Sr2OTe [P4/nmm] | r2SCAN+rVV10 | density ρ 4.94 g cm⁻³ | decomposition energy (negative if stable) 1 meV per atom | cohesive energy per atom 4.85 eV per atom
cubic antiperovskite BiCa3N | AMSET without the carriers' screening of phonons (r2SCAN's bands fitted to HSE06's, with spin-orbit coupling) | p-type carrier mobility at 600 K computed with AMSET 102 cm² V⁻¹ s⁻¹ | AMSET power factor S²σ at optimal hole doping at 600 K 6.6 μW/(cm K²) | p-type Seebeck coefficient S (10¹⁹ cm⁻³, 600 K, AMSET) 209 μV K⁻¹ | maximum p-type thermoelectric figure of merit at 600 K (assumed κL) 0.31 | AMSET hole mobility along the second-best axis at 600 K 102 cm² V⁻¹ s⁻¹ | 1/τ_POP (holes, pure crystal, 600 K) 91.9 per ps
FeTi2O5 [Cmcm], temperature: 300, mass of: Ti, mass: 157.2 | Boltzmann equation in r2SCAN+U, with Ti's mass set to 157.2 | mean phonon Γ/ω at 300 K (r2SCAN+U BTE, atomic mass of one species altered) 3.14 % | off-diagonal fraction of the phonon thermal conductivity at 300 K in an r2SCAN+U BTE calculation with the mass of one atomic species changed 6.93 % | relative contribution of four-phonon processes to the scattering of heat-carrying modes at 300 K, from the r²SCAN+U Boltzmann transport equation with the atomic mass of one element modified 8.9 % | mean free path above which phonons carry half of the heat at 300 K (Boltzmann transport equation, r²SCAN+U, altered mass for one element) 56.9 nm
SnAu4O4 [P42/n] | r2SCAN's bands fitted to HSE06's (with spin-orbit coupling) | HSE06+SOC band gap of the bands used 0.78 eV
Ga2La [P6/mmm] | DFT-PBEsol | mean atomic volume 23.1 Å³ per atom [expt.: volume 23.71 Å³/atom (diffraction)]
Fe13Co2 [C2/m] | Meep, on r2SCAN | wire-grid PER at 365 nm 36.1 dB | wire-grid polarizer transmittance at 365 nm 65 %
PbSe3 [P21/m] | a photodiode's simulation (drift-diffusion, with HSE06's gap and AMSET on r2SCAN's bands) | PD bandwidth 5.01 GHz | product of 3 dB bandwidth and QE 5.01 GHz | saturation current density J_sat 645.7 A/cm² | quantum efficiency under 780 nm illumination 100 %
GeTe [Pnma] | r2SCAN+D4 | density ρ 5.79 g cm⁻³ | decomposition energy (negative if stable) 47 meV per atom [expt.: GeTe (R3m): density 6.14 g/cm³]
(110) Sr(IO3)2·H2O surface [P21/c] | DFT (r2SCAN) | surface formation energy 0.38 J m-2
GeS2 [P42/nmc] | HSE06+D3 | magnetic moment 0.00 μ_B/atom
CdAuCe [P-62m] | DFT (r2SCAN) | density ρ 10.13 g cm⁻³ | decomposition energy (negative if stable) -47 meV per atom | cohesive energy per atom 3.49 eV per atom | D(EF) 0.85 per eV per atom
BaZrB2O6 [R-3c] | G₀W₀@r2SCAN | calculated difference between the direct and fundamental G0W0 band gaps without excitonic effects 0.00 eV
MoSc2O6 [P42/mnm] | r2SCAN+U | 4-phonon to total scattering rate ratio τ_4ph⁻¹/τ_tot⁻¹ for heat-carrying modes (phonon BTE, r2SCAN+U, 300 K) 12.0 %
Y7LaO12 [C2/c] | HSE06, with r2SCAN's spin-orbit correction | calculated bandgap of the photodiode absorber 5.57 eV
Sr4Se3 [R-3m] | r2SCAN+rVV10 | net transport spin polarization along the majority-spin direction 0.00 % | root-mean-square band velocity at EF 2.78 10⁵ m/s | minimum plasma energy ħω_p over all directions 0.51 eV | ρλ product 119.9 10⁻¹⁶ Ω m² | resistivity–mean free path product along the most favorable axis 86.6 10⁻¹⁶ Ω m² | highest ρλ among the transport axes 517.0 10⁻¹⁶ Ω m²
Li2Na2B2O5 [Cmcm] | DFT (r2SCAN) | κL along a at 300 K (BTE, r2SCAN) 3.82 W/(m K) | lattice thermal conductivity along the b axis at 300 K (BTE, r2SCAN) 2.19 W/(m K) | c-axis lattice thermal conductivity at 300 K from the Boltzmann transport equation with r2SCAN 2.05 W/(m K) | phonon mean free path at 50% cumulative lattice thermal conductivity at 300 K (BTE, r2SCAN) 3.0 nm | average LTC at 300 K excluding isotope scattering, from r2SCAN Boltzmann transport calculations 2.76 W/(m K) | four-phonon (4ph) share of scattering among the phonons responsible for heat transport at 300 K from the Peierls–Boltzmann equation in r2SCAN 29.1 %